First-principles data

formula & symmetry & method & remark & volume per atom [Å³ per atom] & expt. \\
\hline
thortveitite-type Zn$_{2}$V$_{2}$O$_{7}$ & - & PET-MAD-S 1.6 (machine-learned potential) & - & 12.1 & volume 12.71 Å³/atom (diffraction) \\
1T-SnS$_{2}$ & - & PBE+D3(BJ) & - & 22.5 & - \\
MnP-type MoAs & - & PBE & - & 16.4 & - \\
Be$_{2}$Cd$_{2}$Se$_{3}$Te & #25 & PBE & - & 24.4 & - \\
Hf$_{2}$TaNb$_{2}$C$_{5}$ & #12 & PET-OMat-S (machine-learned potential) & - & 11.8 & - \\
InAlAsP & #31 & PBE & - & 24.8 & - \\
TlGaSe$_{2}$ & #140 & PBEsol & - & 25.3 & volume 26.01 Å³/atom (diffraction) \\
TiCrH & Amm2 & PBE & - & 10.1 & - \\
Sn$_{4}$SSe$_{2}$Te & #47 & PBEsol & - & 26.7 & - \\
Hg$_{2}$Mg$_{3}$S$_{4}$Se & #160 & PBEsol & - & 24.4 & - \\
hcp La & P63/mmc & PBEsol & - & 34.4 & La (Fm-3m): volume 37.03 Å³/atom (diffraction) \\
Ba$_{3}$HfO$_{5}$ & #140 & PBE+U & - & 19.2 & - \\
Si2CGe & P3m1 & PET-MAD-S 1.6 (machine-learned potential) & - & 15.1 & - \\
ZnCdO$_{2}$ & #123 & LDA & - & 11.2 & - \\
Ti3Ni3BSi2 & P-62m & MACE-MPA-0 (machine-learned potential) & - & 12.3 & - \\
NbV$_{2}$MoO$_{6}$ & #146 & PBEsol & doubtful & 10.3 & - \\